trigonal La2PdPtSb2 (space group No. 156) was studied in r2SCAN+rVV10, where its ħω_p equals 1.14 eV, its Fermi velocity v_F (rms) equals 2.62 ×10⁵ m/s, its ρ·λ equals 127 ×10⁻¹⁶ Ω m², its lowest Drude plasma frequency equals 0.66 eV, its ω_p,max equals 1.31 eV and its resistivity–mean free path product along the best axis equals 98.4 ×10⁻¹⁶ Ω m².

NaZn4As3 (space group P63/mmc) was studied in r²SCAN, where its V/N equals 20.4 Å3/atom. As measured, NaZn4As3 (R-3m) has a volume of 20.61 Å³/atom (200 K, diffraction).

Within r2SCAN shifted to the HSE06 gap, monoclinic AgAs2 (space group No. 14) is found to have a zero-frequency electronic refractive index of 3.82, an ion-clamped dielectric constant of 14.6, a n at 589 nm of 4.26, a zero-frequency electronic birefringence Δn(0) of 0.119, a birefringence Δn at 589 nm of 1.132 and an optical absorption edge at 1 μm⁻¹ (direct transitions only) of 1.31 eV.

Within r2SCAN+U, trigonal KMgPuBr6 (space group No. 163) is found to have an average Bader charge of K of 0.87 e, an average Bader charge of Mg of 1.72 e, an average Bader charge of Pu of 1.96 e and an average Bader charge of Br of -0.76 e.